Computed values

Q: What does B3LYP give for wurtzite-derived zinc silicon nitride?
A: The formation energy per atom is -0.82 eV/atom.

Q: What does vdW-DF2 give for orthorhombic ZnSb (space group Pbca)?
A: The formation energy per atom is -0.09 eV/atom.
As measured, it has a formation enthalpy of -3.6 kcal/mol (298 K).

Task: estimate the r²SCAN0 result for GdIr2 (space group Fd-3m).
Answer: formation energy per atom -0.87 eV/atom
As measured, it has a formation enthalpy of -210 kJ/mol (powder, direct synthesis calorimetry).

Q: What does revTPSS give for Nd3Ni13B2 (space group P6/mmm)?
A: The formation energy per atom is -0.35 eV/atom.